- cesium iodide (CsI) (Fm-3m, No. 225): G₀W₀@r2SCAN (with r2SCAN's spin-orbit coupling added) minimum vertical band gap from one-shot GW with spin-orbit coupling 6.20 eV, computed difference between the direct and fundamental band gaps (G0W0+SOC) 0.00 eV
- magnesium zinc oxide (Mg3ZnO4) (Pm-3m, No. 221): r2SCAN meta-GGA acceptor ionisation energy in the hydrogen-like model 232.6 meV, orbit radius of an acceptor-bound hole in the hydrogenic model 2.6 angstrom, Eb (hydrogenic donor) 36.0 meV, donor Bohr radius 16.2 angstrom, total (electronic + ionic) dielectric constant ε0 for screening of a point charge 12.2
- Ag2CdGeS4 (Pc, No. 7): HSE06 with spin-orbit coupling where it matters, averaged at 300 K, over all directions ⟨mh*⟩ (HSE06) 1.43 m_e
- lanthanum nickel germanide (La4Ni3Ge) (Pmm2, No. 25): r2SCAN meta-GGA formation energy per atom -0.4 eV atom⁻¹
- intermetallic Ta8Ru(211) surface (I4/mmm, No. 139): r2SCAN+rVV10 specific surface energy 3.3 J m⁻²
- scandium tin oxide (Sc2Sn2O7) (Pmmn, No. 59): r2SCAN+rVV10 formation energy per atom -2.7 eV atom⁻¹
- intermetallic TbHf2Co9(01-18) surface (R-3m, No. 166): r2SCAN meta-GGA specific surface energy 2.2 J m⁻²
- ScTaN2 (P63/mmc), interstitial Cl: r2SCAN meta-GGA (remark: with one N atom pushed out of its site) volume occupied by a single inserted Cl atom 22.9 Å^3
- Mn2Fe4GeSi(11-20) surface (R-3m, No. 166): r2SCAN meta-GGA vacuum work function 4.5 eV
- La3Si2O (Cmmm, No. 65): r2SCAN+rVV10 maximum local magnetic moment 0.14 Bohr magnetons, saturation magnetization 0.06 T, abs(P(EF)) 16 %
- stephanite (Ag5SbS4): DD-r2SCANH with spin-orbit coupling Eg^dir − Eg (DD-r2SCANH) 0.01 eV
- smirnite (Bi2O2(TeO3)): HSE06 hybrid DFT computed minimum direct band gap 3.14 eV, bandgap calculated with spin–orbit coupling (SOC) 3.07 eV; vs experiment: band gap 3.21 eV
- Zr2SiAsSe2(001) surface (P-4m2, No. 115): r2SCAN+rVV10 specific surface energy 0.3 J m⁻²
- calcium sulfide (Ca4S3) (R-3m, No. 166): vdW-DF3-opt2 energy barrier for interlayer sliding 5.11 meV Å⁻², energy barrier for interlayer sliding at the more resistant gap if two exist 5.11 meV Å⁻²
- scandium hafnium nitride (Sc5HfN4) (C2/m, No. 12), neutral nitrogen vacancy defect (Vac_{N}), nitrogen-rich environment: r2SCAN meta-GGA formation energy E_f 4.5 eV
- intermetallic La3Zn3Ga2 (Cmcm, No. 63): r2SCAN+rVV10 shear modulus 32 GPa, elastic modulus (E) 80 GPa